At the r2SCAN level, the GaHf2Rh5 (041) surface in Pbam shows a specific surface energy of 2.25 J/m².
At the r2SCAN level, Ti2Ni3Ir3 in Pmmm shows a site magnetic moment (max.) of 0.34 Bohr magnetons, a spontaneous magnetization of 0.10 T, an absolute DOS spin polarization at E_F of 16 % and a min(E_non-FM) − E_FM of 4 meV per magnetic atom.
At the r2SCAN level, O9Sc4Sr3 in R3 shows a computed bandgap energy of 4.09 eV.
As measured, KTaO3 (Pm-3m) has a volume of 12.69 Å³/atom (298 K, diffraction). At the r2SCANh level, KTaO3 (potassium metatantalate) in Pm-3m shows a volume of 12.6 Å³/atom.